Computed values

formula, space group, system, measured, functional, remark, result
MgAg6Sn, P4/mmm, -, -, DFT (r2SCAN), -, bulk modulus 89 GPa
Mg2CdO3, P-3m1, -, -, hybrid DFT (HSE06), -, theoretical energy gap 3.6 eV
CuCl2, P-1, -, -, hybrid DFT (HSE06), -, theoretical energy gap 2.4 eV
LaTmO3, Pnma, -, -, hybrid DFT (HSE06), -, heat of formation -3.7 eV/atom
B-Nb2O5, C2/c, -, "highest zone-centre phonon = 935 cm⁻¹ (B, 298 K)", hybrid DFT (HSE06), without LO-TO splitting, highest-frequency Γ mode without LO–TO splitting 966 cm⁻¹
Bi2ScS4Br(10-1), P2_1/m, -, -, r2SCAN+rVV10, -, ionization potential (IP) 6.5 eV
InZr2Se4, P2/m, -, -, r2SCAN+rVV10, -, total magnetic moment per atom 0.0 Bohr magnetons per atom
RhAs2, P21/c, -, "density = 8.15 g/cm³ (CoSb2 type, X-ray density, X-ray diffraction)", DFT (r2SCAN), -, calculated density 8.01 g cm⁻³; formation energy with respect to competing phases -64 meV atom⁻¹; cohesive energy of the solid 4.29 eV/atom
In2GeTe, I-42d, -, -, hybrid DFT (HSE06), -, theoretical smallest direct gap 0.40 eV
SiSeS, Ima2, -, -, r2SCAN+rVV10, -, volume per atom 26 Å³ per atom
Cu2MoO5, C2/m, -, -, r2SCAN+U, -, IR intensity of the strongest mode 1209 km/mol per formula unit; total IR intensity per unit volume 51.00 km/mol per Å³; ratio of strongest-line to total infrared intensity (I_max/I_tot) 22 %; maximum zone-center phonon frequency without the nonanalytic correction 948 cm⁻¹
AgAlO2, P63/mmc, -, -, "PBEsol, with HSE06's band energies", -, "n-type weighted mobility μ_n(m_d*/m_0)^(3/2) 62 cm² V⁻¹ s⁻¹; electron mobility along the c axis of a tetragonal, trigonal or hexagonal crystal 220 cm² V⁻¹ s⁻¹"
Tb2OCl3, C2/m, -, -, r2SCAN+rVV10, -, volume per atom 22 Å³ per atom
layered perovskite Sr2RuO4, -, -, -, revTPSS, -, maximum local magnetic moment 0.62 μ_B; magnetization 0.00 T; magnitude of the spin polarisation of the Fermi-level density of states 0.00 %; min(E_non-FM) − E_FM -22 meV per magnetic atom
Ca4Al6O12Te, I-43m, -, -, DFT (r2SCAN), -, calculated density 2.77 g cm⁻³; formation energy with respect to competing phases -5 meV atom⁻¹; cohesive energy of the solid 6.09 eV/atom
Dy3GaO6, Cmc21, -, -, hybrid DFT (HSE06), without LO-TO splitting, highest-frequency Γ mode without LO–TO splitting 684 cm⁻¹
SmAlH6, R-3m, -, -, HSE06+D3, 4f levels left out, theoretical energy gap 3.1 eV
monoclinic Li2ZrO3, C2/c, -, -, PBE0, -, volume per atom 10 Å³ per atom
Mg3CdO4, Pmn21, -, -, BSE on r2SCAN, -, O K-edge XLD 0.71 Mb; E_CBM − E_peak for the first O K-edge XANES peak (BSE) -0.6 eV
Pd2Te(130), Cmc2_1, -, -, DFT (r2SCAN), -, surface energy γ 0.5 J m⁻²
chalcopyrite AgGaS2, I-42d, -, highest zone-centre phonon = 368 cm⁻¹ (a transverse E mode), r2SCANh, without LO-TO splitting, highest-frequency Γ mode without LO–TO splitting 366 cm⁻¹
Ba2Zr7O16, R-3, -, -, DFT (r2SCAN), -, calculated density 5.89 g cm⁻³; formation energy with respect to competing phases 34 meV atom⁻¹; cohesive energy of the solid 7.22 eV/atom
SrNiO3, Pm-3m, -, -, DFT (r2SCAN), -, modulus of elasticity in shear 71 GPa; E-modulus 186 GPa
Ca2MnTiO6, P2_1/c, -, -, r2SCAN+U, -, bulk modulus 194 GPa
Sc3BO6, Cmc2_1, -, -, hybrid DFT (HSE06), -, theoretical smallest direct gap 5.70 eV; calculated density 3.99 g cm⁻³; formation energy with respect to competing phases 61 meV atom⁻¹
Cu5Au4Al(122), P-1, -, -, DFT (r2SCAN), -, surface energy γ 1.1 J m⁻²
Sr5Ta2O10, P2_1, -, -, r2SCANh, without LO-TO splitting, highest-frequency Γ mode without LO–TO splitting 815 cm⁻¹
Ba3CaGa3, P6_3/mmc, -, -, DFT (r2SCAN), -, bulk modulus 22 GPa
Ba2CdAs2, Cmc2_1, "bands: hse06, direction: fastest, kelvin: 300, field: 100, length: 50, height: 0.2", -, "ensemble Monte Carlo (on r2SCAN's valleys corrected by HSE06, with an input set by hand)", with an input chosen by hand, peak electron drift velocity 0.80 10⁷ cm/s; electric field to reach 90% of the maximum electron drift velocity 14 kV/cm; field E_peak of maximum electron drift velocity 19 kV/cm; relative decrease in electron velocity between the peak-velocity field and twice that field 30 %; MC-simulated electron mobility μ_n along the applied field 620 cm² V⁻¹ s⁻¹
Sr3AlN3, P6_3/m, -, -, hybrid DFT (HSE06), -, "lattice contribution to the thermal conductivity at 300 K, maximum over all directions (Boltzmann transport, HSE06) 6.58 W/(m·K)"
sphalerite-type CdSe, -, -, "band gap = 1.77 eV (cubic, 0 K value)", hybrid DFT (HSE06), -, theoretical smallest direct gap 1.52 eV
Chevrel-phase NdMo6Se8, -, -, -, "the Hubbard-I limit (on PBEsol, with multiplets scaled to measurement)", -, valence of the f ion in the Hubbard-I limit 3; Hubbard-I charge-transfer energy Δ_CT (filled bands → f shell) 1.5 eV